First-principles data

G₀W₀@PBE run on CsCl-type CsBr (Pm-3m, no. 221), geometry: r2SCAN-rVV10 finished: computed least direct gap = 7.08 eV; vs experiment: band gap = 7.3 eV
mTASK run on gamma-Ge3N4 (Fd-3m), on the r2SCAN structure finished: computed least direct gap = 3.23 eV